Task: estimate the r2SCAN+rVV10 result for Na$_{7}$Cu$_{2}$Ag$_{2}$TlAs$_{4}$ [P1].
Answer: average volume per atom 21.7 Å³/atom

Experimentally, LaBO3 (Pnma) has a volume of 12.52 Å³/atom (diffraction).
Q: What does r2SCAN+rVV10 give for LaBO3 [Pnma]?
A: The average volume per atom is 12.2 Å³/atom.

Measurements on CaAl2O4 (P21/c) find a volume of 12.73 Å³/atom (diffraction).
Q: What does hybrid DFT (HSE06) give for CF-type CaAl$_{2}$O$_{4}$?
A: The average volume per atom is 9.4 Å³/atom.

Task: estimate the r2SCAN+rVV10 result for ordered AgBiSe$_{0.5}$S$_{1.5}$ [Imm2].
Answer: average volume per atom 22.7 Å³/atom

Task: estimate the DFT-PBEsol result for CsY$_{4}$Ge$_{5}$ [Cmcm].
Answer: average volume per atom 27.0 Å³/atom

Task: estimate the DFT (r2SCAN) result for Mn6In2B [Fm-3m].
Answer: average volume per atom 15.2 Å³/atom

Q: What does DFT (r2SCAN) give for Sc$_{2}$Si [I4/mcm]?
A: The average volume per atom is 20.2 Å³/atom.

Q: What does r2SCAN+rVV10 give for Zr$_{2}$In$_{2}$Si$_{3}$Te [Cmcm]?
A: The average volume per atom is 20.8 Å³/atom.

Q: What does DFT (r2SCAN) give for KCu2PS4 [Pmn21]?
A: The average volume per atom is 23.4 Å³/atom.

As measured, FeO (R-3m) has a volume of 10.04 Å³/atom (12 K, diffraction).
Q: What does r2SCAN+U+rVV10 give for FeO [I4/mmm]?
A: The average volume per atom is 10.2 Å³/atom.

Task: estimate the hybrid DFT (HSE06) result for Mg4Zn2As3N9 [Cmc21].
Answer: average volume per atom 11.8 Å³/atom

Q: What does vdW-DF-cx give for Bi$_{26}$ThTe$_{11}$Se$_{8}$S$_{3}$ [R3]?
A: The average volume per atom is 31.8 Å³/atom.

When CaSiO3 (P-1) is measured, the volume is 12.56 Å³/atom (diffraction).
Task: estimate the DFT (r2SCAN) result for CaSiO3 [Cmcm].
Answer: average volume per atom 13.2 Å³/atom

Task: estimate the r2SCAN+rVV10 result for AcNbO$_{4}$ [P2$_{1}$/c].
Answer: average volume per atom 15.6 Å³/atom

Q: What does r2SCAN0 give for CsAg$_{7}$Bi$_{8}$F$_{32}$ [I4/mmm]?
A: The average volume per atom is 15.5 Å³/atom.

Task: estimate the HSEsol result for Ti$_{16}$Ge$_{8}$O$_{47}$Te [P1].
Answer: average volume per atom 19.3 Å³/atom

As measured, Pb2YSbO6 (C2/c) has a volume of 14.33 Å³/atom (300 K, diffraction).
Q: What does DFT (r2SCAN) give for Pb$_{2}$YSbO$_{6}$ [P2$_{1}$/c]?
A: The average volume per atom is 14.5 Å³/atom.

Task: estimate the DFT (r2SCAN) result for KAg3Ru2(SO4)6 [P-1].
Answer: average volume per atom 14.2 Å³/atom

Task: estimate the DFT (r2SCAN) result for Pa$_{3}$Pt [Pnma].
Answer: average volume per atom 23.2 Å³/atom

Q: What does r2SCAN+rVV10 give for Li2GeSe3 [Cmc21]?
A: The average volume per atom is 23.7 Å³/atom.

Task: estimate the DFT (r2SCAN) result for Ru$_{3}$Zn [P2$_{1}$/m].
Answer: average volume per atom 13.6 Å³/atom

Task: estimate the hybrid DFT (HSE06) result for Ag$_{2}$BiBrF$_{4}$ [C2/m].
Answer: average volume per atom 17.2 Å³/atom

Task: estimate the DFT (r2SCAN) result for Li$_{4}$CaGd$_{4}$Mg$_{3}$Si$_{4}$O$_{16}$F$_{8}$ [P1].
Answer: average volume per atom 11.3 Å³/atom

Task: estimate the DFT (r2SCAN) result for BaMgIn [P4/nmm].
Answer: average volume per atom 34.5 Å³/atom